Computed values

Sr2InTaO6 (R3) was studied in r2SCAN, where its volume equals 14.7 Å³ per atom. Experiment gives Sr2InTaO6 (C2/m) a volume of 13.61 Å³/atom (diffraction).
Within optB86b-vdW, β-TeI (C2/m) is found to have a volume of 38.8 Å³ per atom. Experiment gives TeI (C2/m) a volume of 37.97 Å³/atom (diffraction).
Within r2SCAN+rVV10, BAsTe$_{3}$ (Pc, #7) is found to have a volume of 32.7 Å³ per atom.
IrBa$_{2}$O$_{4}$ (I4/mmm, #139) was studied in r2SCAN+rVV10, where its volume equals 15.2 Å³ per atom.
Within r2SCAN, Zn$_{2}$Ru$_{2}$La (P4/nmm, #129) is found to have a volume of 18.2 Å³ per atom.
Within r2SCAN+rVV10, ScAlO$_{6}$H$_{6}$ (P2$_{1}$, #4) is found to have a volume of 7.6 Å³ per atom.
Within r2SCAN, CrYF$_{6}$ (R-3, #148) is found to have a volume of 15.1 Å³ per atom.
CaLiC$_{2}$N (C2/m, #12) (no spin) was studied in r2SCAN, where its volume equals 12.6 Å³ per atom.
VCoO$_{3}$F (P2$_{1}$/m, #11) was studied in r2SCAN+U, where its volume equals 12.2 Å³ per atom.
Within r2SCAN+rVV10, P4Se3 (R3) is found to have a volume of 29.6 Å³ per atom.
Within r2SCAN, NiRuO3(OH) (Cc) is found to have a volume of 9.0 Å³ per atom.
LiSbSe$_{2}$ (C2/c, #15) was studied in r2SCAN+rVV10, where its volume equals 23.5 Å³ per atom.
HgSr$_{4}$O$_{5}$ (C2, #5) was studied in r2SCAN, where its volume equals 17.3 Å³ per atom.
In$_{4}$RhLa (Pmma, #51) was studied in r2SCAN, where its volume equals 23.5 Å³ per atom.
Within r2SCAN, NiCo$_{4}$Mn (P-6, #174) is found to have a volume of 11.1 Å³ per atom.
Within PBE, ErAl3O6 (C2/c) is found to have a volume of 10.8 Å³ per atom.